Calculated properties

According to the Hubbard-I limit (on PBEsol, with multiplets scaled to measurement), CeRu4Sb12 (Im-3) has a f ion's valence in the Hubbard-I limit of 3 and an energy to bring an electron from the filled bands into the f shell, in the Hubbard-I limit of 3.0 eV.
At the hybrid DFT (HSE06) level, HgPbF4 (No. 141) shows a calculated least direct gap of 4.08 eV.
According to DFT (r2SCAN), G-phase Ni16V6Si7 (remark: the magnetic order is undecided) has a magnetic moment of 0.1 μB per atom.
At the DFT (r2SCAN) level, PbHfS3 (Pnma) shows a magnetic moment of 0.0 μB per atom.
According to hybrid DFT (HSE06), InYCs2Cl6 (No. 225) has a calculated least direct gap of 4.14 eV.
According to r2SCAN+U, with Yb³⁺ and U = 5 eV, La2YbO4I (P4/mmm) (U: 5, valence: 3) has a position of the highest filled 4f level by r2SCAN+U of -3.7 eV and a position of the lowest empty 4f level by r2SCAN+U of 2.5 eV.
At the r2SCAN+U level, MnCa2O4 (No. 139) shows a shear modulus of 99 GPa and a Young's modulus of 246 GPa.
At the DFT (PBE) level, Cu2MgGd2 (No. 127) shows a volume of 22 Å³ per atom.
At the r2SCAN linear response level, TlMn2SbTe (No. 107) (transition: Néel) shows a mean-field Néel temperature by linear response of 888 K, a Curie-Weiss temperature by linear response of -1822 K and a magnon bandwidth by linear response of 104 meV.
According to DFT (r2SCAN), ordered TiTa0.5Nb0.5 (No. 65) has a density of 8.65 g/cm³, an energy above competing phases of 59 meV/atom, a cohesive energy of 5.88 eV/atom and a states at Fermi level of 1.30 per eV per atom.
According to hybrid DFT (HSE06), Ag2LiPS4 (No. 23) has a calculated least direct gap of 2.13 eV.
According to DFT (PBE), Cu2BiBS4 (No. 40) has a magnetic moment of 0.0 μB per atom.
According to r2SCAN+U, CrInFeF6 (No. 119) has a largest atomic moment of 3.47 μB, a magnetisation of 0.63 T and a lead of parallel spins over the best other order of 4 meV per magnetic atom.
According to the learned potential PET-MAD, at its own relaxed structure and not DFT's, Al3BeRh3 (No. 148) has a volume in a learned potential, at its own relaxed structure of 12.75 Å³ per atom, a formation energy in a learned potential, at its own relaxed structures of -0.922 eV per atom and an energy above rivals in a learned potential, at its own relaxed structures of 110 meV per atom.
According to r2SCAN+U+rVV10, MnWI5 (C2221) has a largest atomic moment of 4.55 μB, a magnetisation of 0.00 T and a lead of parallel spins over the best other order of -205 meV per magnetic atom.
At the r2SCAN+U level, ordered K0.2Na0.8F (No. 12) shows a magnetic moment of 0.0 μB per atom.